Computed values

- Pd3Ti2 [Cmcm, orthorhombic], (001) facet, film thickness 9.1 Å: PBEsol density of states within about 0.2 eV of the Fermi level 0.898 states/eV per atom
- CuO2Sn [I4mm, tetragonal], (100) facet, film thickness 5.8 Å: PBEsol surface energy 0.59 J/m2
- AsGa4In4P7 [Pm, monoclinic]: r2SCAN volume 23.2 Å³/atom
- GeO8SiSn2 [Immm, orthorhombic], neutral O monovacancy (next to 1 Ge, 1 Si and 1 Sn), 24-site supercell, all Δμ = 0 relative to the elemental phases: LAK (remark: doubtful: it includes the strain energy of another functional's geometry) formation energy 4.47 eV
- cotunnite-type SrH2 [Pnma]: rSCAN (remark: doubtful: it includes the strain energy of another functional's geometry) formation energy -0.66 eV/atom; vs experiment: formation enthalpy -177 kJ/mol (α, PbCl2 type, 298 K)
- InGaSe2 [R3m], sheet, 2 layers: r2SCAN+D3(BJ) (remark: doubtful) ionization energy 5.55 eV
- Nb2Cd3SbP3 [R3m]: PET-OMAD-S (machine-learned potential) volume 22.8 Å³/atom
- tetragonal silver gallium sulfide: r2SCAN formation energy -0.64 eV/atom; vs experiment: formation enthalpy -302.8 kJ/mol (298 K, EMF)
- Rh (rhodium), (111) film, slab thickness of about 11 Å: PBEsol density of states within about 0.2 eV of the Fermi level 1.532 states/eV per atom
- CrFeO3 [R-3, rhombohedral]: HSE06 theoretical widest gap near the Fermi level 2.775 eV, theoretical gap between filled and empty levels 2.775 eV, largest spin moment on one atom 3.934 μB; vs experiment: CrFeO3 (alloy, R-3c): band gap 1.67 eV (diffuse reflectance at room temperature)
- t-zirconia, (100) facet, film thickness 5.4 Å: PBEsol electron affinity 2.16 eV; vs experiment: ZrO2 (phase not stated): electron affinity 2.4 eV
- Al2AsP [Pmc21]: GFN1-xTB (tight binding) volume 21.4 Å³/atom
- Mn (manganese) [Fm-3m, cubic], (001) facet, film thickness 7.0 Å: PBE (remark: doubtful) mean distance to the nearest neighbour 2.415 Å, distance between the film's outermost nuclei 5.098 Å, shortest distance between two atoms 2.415 Å
- C2SiTi [P3m1, trigonal], (11-20) facet, film thickness 8.1 Å: PBE ionization energy 4.15 eV
- Sb2SeTe2 [R3m, rhombohedral], sheet, 1-layer slab: PBE0@PBE theoretical band gap 1.71 eV; vs experiment: bulk Sb2SeTe2 (alloy, R-3m): band gap 0.42 eV (98 K, FTIR)
- Sb2S3 (antimony trisulfide) [R-3m, rhombohedral], sheet, layer count 2: HSEsol theoretical band gap 0.80 eV; vs experiment: bulk Sb2S3 (Pnma): band gap 1.62 eV
- TiSiO4 [C2], Hf substituting for Ti, 1 in 6: PBE (remark: doubtful: it includes the strain energy of another functional's geometry) substitution energy -0.75 eV
- As5Nb6P [C2, monoclinic], As-site S (site 1 of 3), 1-in-15 replacement: MACE-MPA-0 (machine-learned potential) substitution energy -0.12 eV
- Mo3Se8W [P-6m2, hexagonal], neutral Se monovacancy (site 3 of 4), 36-site supercell: PBE+D3(BJ) theoretical widest gap near the Fermi level 0.281 eV, theoretical gap between filled and empty levels 0.281 eV
- rock-salt AgCl [Fm-3m], (001) surface, 14.0 Å film: PBEsol electron affinity 4.26 eV; vs experiment: AgCl (Fm-3m): electron affinity 3 eV
- LiO2Ti [I41/amd, tetragonal], (100) facet, film thickness 6.1 Å: PBEsol (remark: doubtful: it includes the strain energy of another functional's geometry) surface energy 1.16 J/m2
- Pb2SSe [P2/m, monoclinic], (110) facet, film thickness 11.0 Å: PET-OMat-S (machine-learned potential) surface energy 0.36 J/m2
- Al6CuNi5 [Cmmm, orthorhombic], (010) facet, film thickness 6.1 Å: PBEsol work function 4.74 eV
- HfSe, (11-20) film, slab thickness of about 9 Å: PBEsol lattice constant a 3.592 Å, lattice constant b 6.013 Å, mean distance to the nearest neighbour 2.653 Å, height between the outermost atoms 7.441 Å